Calculations on a nanosheet of ordered W<sub>0.5</sub>Mo<sub>0.5</sub>Se<sub>2</sub> in Pmma (2 layers) with PBE+D3(BJ) yield an average nearest-neighbor distance of 2.531 Å, a distance between the outermost atomic planes of 9.751 Å and an average spacing between adjacent layers of 6.391 Å.
With DFT-LDA, we obtain for 2H-MoTe<sub>2</sub> in P6<sub>3</sub>/mmc (under +2% of biaxial strain in the (0001) plane) a theoretical widest band gap in the vicinity of the Fermi level of 0.602 eV and a theoretical energy of the lowest unoccupied state relative to the highest occupied state of 0.602 eV. In experiments on unstrained MoTe2 (2H, P63/mmc), the band gap is 1.0 eV.
Calculations on a Mg<sub>2</sub>AsI(11-20) slab in R3m (8.9 Å film) with DFT (PBE) yield an average nearest-neighbor distance of 2.609 Å, a slab thickness between the outermost nuclei of 7.434 Å and a shortest nearest-neighbor distance of 2.469 Å.
With DFT (PBEsol), we obtain for a L10 PtCo(110) slab in P4/mmm (7.5 Å film) a magnetic moment per atom of 1.17 μB per atom.
With DFT (PBE), we obtain for Bi<sub>Ta</sub> (next to 6 C) in MoTaCN in P3m1 (1 in 8) an a-axis length of 2.969 Å, a lattice parameter c of 11.59 Å, an avg. dopant–NN distance (6 neighbors) of 2.444 Å and a relative change in volume per atom of 2.381 %.
With HSE06 hybrid DFT, we obtain for neutral O<sub>i</sub> in NiMn<sub>2</sub>O<sub>3</sub> in P-3m1 (48-atom cell) a theoretical widest band gap in the vicinity of the Fermi level of 2.012 eV, a theoretical energy of the lowest unoccupied state relative to the highest occupied state of 2.012 eV, a cell spin magnetic moment of 2 μB and a maximum local spin moment of 4.157 μB.
Calculations on a NiPtGeSi(010) slab in P2<sub>1</sub>/m (7.0 Å film) with DFT (PBE) (remark: doubtful: it includes the strain energy of another functional's geometry) yield a surface formation energy of 1.49 J m-2.
Calculations on the (110) surface of alpha-CsCl in Pm-3m (17.3 Å film) with WC yield a conduction band minimum below the vacuum level of 0.81 eV.
Calculations on P<sub>Si</sub> (site 1 of 4) in CSi<sub>4</sub> in C2/m (6.25% P) with DFT (PBE) yield a density of states within about 0.4 eV of the Fermi energy of 0.259 states/eV per atom.
With HSE06@PBE, we obtain for a WAg<sub>4</sub>O<sub>4</sub>(001) slab in I4/mmm (4.8 Å film) a theoretical lowest direct bandgap of 2.928 eV.
With DFT (PBEsol), we obtain for a SnSi<sub>2</sub>Ge<sub>3</sub>(100) slab in I-4m2 (6.1 Å film, hydrogen-capped) a valence band maximum below the vacuum level of 4.47 eV.
Calculations on Ti<sub>3</sub>TaSi<sub>4</sub> in Pmmm with r2SCAN meta-GGA yield a density of states within about 0.4 eV of the Fermi energy of 0.538 states/eV per atom.
With DFT (PBEsol), we obtain for Cl substituting for Se in a sheet of Ti4S4TeSe3 (1 in 9) an a-axis length of 6.854 Å, a distance between the outermost atomic planes of 3.267 Å, an avg. dopant–NN distance (3 neighbors) of 2.529 Å and a relative change in area per atom of -0.411 %.
With DFT (PBEsol), we obtain for a Ni<sub>2</sub>SrGe<sub>2</sub>(100) slab in I4/mmm (8.4 Å film) a work function φ of 3.97 eV.
With MACE-MPA-0 (machine-learned potential), we obtain for InAgTeSe in Pmm2 a polycrystalline shear modulus in the Voigt-Reuss-Hill approximation of 11.65 GPa, an isotropic Young's modulus in the Voigt–Reuss–Hill (VRH) scheme of 31.71 GPa, a mixing energy relative to AgInTe<sub>2</sub> and AgInSe<sub>2</sub> in the P-4m2 structure of 5.034 meV atom⁻¹, a ν (Hill average) of 0.361, a polycrystalline longitudinal elastic wave velocity v<sub>l</sub> of 3.100 km/s and an isotropic aggregate V<sub>S</sub> of 1.447 km/s.
With DFT (PBE), we obtain for Ti<sub>3</sub>ScN<sub>4</sub> in R-3m an incompressibility of 256 GPa.
With r2SCAN meta-GGA, we obtain for a SnInAu(0001) slab in R-3m (15.3 Å film) a work function φ of 4.27 eV.
Calculations on neutral V<sub>Ta</sub> (site 1 of 2) in ordered TaW<sub>0.5</sub>Mo<sub>0.5</sub>S<sub>4</sub> in Pmm2 (24-atom cell) with PBE+D3(BJ) yield a density of states within about 0.4 eV of the Fermi energy of 0.490 states/eV per atom.
With PET-MAD-S 1.6 (machine-learned potential), we obtain for the (10-10) surface of Ta2TiC3 in P-3m1 (8.2 Å film) a surface formation energy of 4.04 J m-2.
With PBE0@PBE, we obtain for a corundum-type In<sub>2</sub>O<sub>3</sub>(0001) slab in R-3c (14.8 Å film) a theoretical lowest direct bandgap of 3.167 eV. Experiment gives bulk In2O3 (cubic bixbyite, Ia-3) a band gap of 2.7 eV (single crystal, photoemission).
Calculations on P substituting for Te in Sb2Se2Te in R-3m (1 in 7) with PBE+D3(BJ) yield a substitution energy E<sub>sub</sub> of 0.95 eV.
Calculations on neutral V<sub>S</sub> (next to 1 Ga and 2 In) in ordered In<sub>0.5</sub>Ga<sub>0.5</sub>S in Pmn2<sub>1</sub> (32-atom cell, from the pure elements) with DFT (PBEsol) yield a ΔE<sub>f</sub> of 2.23 eV.
Calculations on an AlNi(11-20) slab in R-3m (5.4 Å film) with DFT (PBE) (remark: doubtful: it includes the strain energy of another functional's geometry) yield a surface formation energy of 1.68 J m-2.
Calculations on the (10-10) surface of TiMoN2 in P-3m1 (9.8 Å film) with DFT-LDA yield a surface formation energy of 2.42 J m-2.